Task: estimate the DFT-PBEsol result for Ta5Mn4Co (P4/mmm, tetragonal).
Answer: magnetic moment per atom 0.15 μB/atom

Q: What does DFT (LDA) give for CrPt3 (I4/mmm, tetragonal) (spins up-up-down-down)?
A: The magnetic moment per atom is 0.00 μB/atom.
As measured, Cr0.25Pt0.75 (Pm-3m) has a saturation moment per atom of 0.63 μB (spontaneous magnetization).

Q: What does GAM give for Cr2VNb2N5 (P1, triclinic) (P1 order)?
A: The magnetic moment per atom is 0.69 μB/atom.

Task: estimate the DFT-PBEsol result for L21 TaCo2Al.
Answer: magnetic moment per atom 0.48 μB/atom
When it is measured, the saturation moment per atom is 0.375 μB.

Task: estimate the PBEsol+SOC result for Rb2NaFeBr6 (Fm-3m) (on the lattice of Cs2NaFeBr6).
Answer: magnetic moment per atom 0.50 μB/atom

Task: estimate the PBEsol+SOC result for FePt6Ni (P4/mmm, tetragonal) (-2% biaxial strain in the (001) plane).
Answer: magnetic moment per atom 0.56 μB/atom

Q: What does PBEsol+SOC give for HfFe2B2 (I4/mmm, tetragonal) (+1.5% biaxial strain in the (001) plane)?
A: The magnetic moment per atom is 0.00 μB/atom.

Q: What does DFT-PBEsol give for Mn4FeCo3 (Pmmm, orthorhombic)?
A: The magnetic moment per atom is 1.87 μB/atom.

Task: estimate the DFT-PBEsol result for Hf2Mn (C2/m) (on the lattice of Hf2Mo).
Answer: magnetic moment per atom 0.12 μB/atom

Task: estimate the AM05 result for MgVN2 (P6_3/mmc, hexagonal).
Answer: magnetic moment per atom 0.14 μB/atom

Task: estimate the rev-vdW-DF2 result for Nb2VSe4Te2 (P3m1).
Answer: magnetic moment per atom 0.11 μB/atom

Task: estimate the HSE03 result for FeAu2In (Pmmm, orthorhombic) (+3% uniaxial strain along [100], other dimensions held).
Answer: magnetic moment per atom 0.00 μB/atom

Task: estimate the TM result for Sr2LuFeO6 (Fm-3m, cubic) (-2% biaxial strain in the (001) plane) (remark: not the ground state).
Answer: magnetic moment per atom 0.30 μB/atom

Q: What does DFT (LDA) give for InFeIr2 (Fm-3m, cubic) (on the lattice of MgFeIr2)?
A: The magnetic moment per atom is 1.02 μB/atom.

Task: estimate the hybrid DFT (HSE06) result for AgFe2SbTe4 (Aem2, orthorhombic) (-2.4% biaxial strain in the (001) plane).
Answer: magnetic moment per atom 0.00 μB/atom

Task: estimate the DFT (r2SCAN) result for MnNi7 (Fm-3m, cubic).
Answer: magnetic moment per atom 1.06 μB/atom

Task: estimate the HSE12s result for triuranium octoxide (U3O8) (Cmmm, orthorhombic) (started as C222).
Answer: magnetic moment per atom 0.18 μB/atom

Q: What does DFT-PBEsol give for Sc3FeIn (Pm-3m, cubic) (on the lattice of La3FeIn)?
A: The magnetic moment per atom is 0.00 μB/atom.

Task: estimate the r2SCAN+SOC result for C12H20CoN2O12 (C2/m, monoclinic).
Answer: magnetic moment per atom 0.06 μB/atom

Task: estimate the DFT-PBEsol result for La5V2O12 (C2/m, monoclinic) (spins alternating (110) planes).
Answer: magnetic moment per atom 0.05 μB/atom

Task: estimate the BEEF-vdW result for Cu2SnSiF12 (P-1, triclinic).
Answer: magnetic moment per atom 0.12 μB/atom

Q: What does DFT (r2SCAN) give for AgMn2GaTe4 (I-42m, tetragonal) (remark: not the ground state)?
A: The magnetic moment per atom is 1.25 μB/atom.

Q: What does HSE12s give for Mn2Ge (P6_3/mmc, hexagonal) (spins alternating (11-20) planes)?
A: The magnetic moment per atom is 0.00 μB/atom.

Task: estimate the hybrid DFT (HSE06) result for Ti5Cu6Al (Immm).
Answer: magnetic moment per atom 0.44 μB/atom

Task: estimate the DFT (r2SCAN) result for Ti2VIr2CoAl2 (P-4m2, tetragonal) (P-4m2 order with 100% unlike pairs).
Answer: magnetic moment per atom 0.50 μB/atom

Q: What does DFT-PBEsol give for Fe4PtNi (Cmmm, orthorhombic) (+0.8% biaxial strain in the (001) plane)?
A: The magnetic moment per atom is 1.85 μB/atom.

Q: What does DFT-PBEsol give for CaRhCoP2 (I-4m2, tetragonal)?
A: The magnetic moment per atom is 0.11 μB/atom.

Task: estimate the DFT-PBEsol result for Fe2Pd5 (C2/c, monoclinic) (-2.4% uniaxial strain along [010], other dimensions held).
Answer: magnetic moment per atom 1.12 μB/atom

Q: What does DFT-PBEsol give for CrGeAl2 (I4/mmm, tetragonal) (+3.6% shear strain between [100] and [001])?
A: The magnetic moment per atom is 0.00 μB/atom.

Q: What does PBEsol+SOC give for inverse Heusler Mn2CuSi (remark: doubtful)?
A: The magnetic moment per atom is 0.25 μB/atom.

Q: What does vdW-DF-C09 give for InMnGaCl6 (P312) (spins alternating (10-10) planes)?
A: The magnetic moment per atom is 0.00 μB/atom.

Task: estimate the DFT-PBEsol result for HfFePd6 (P4/mmm, tetragonal) (on the lattice of HfTiPd6).
Answer: magnetic moment per atom 0.54 μB/atom